Sr5Nb5O16 (Pmn21): theory against experiment

### Volume
| source | value | notes |
|---|---|---|
| r2SCAN | 14.33 Å³/atom | calculated |
| lab | 14.15 Å³/atom | diffraction |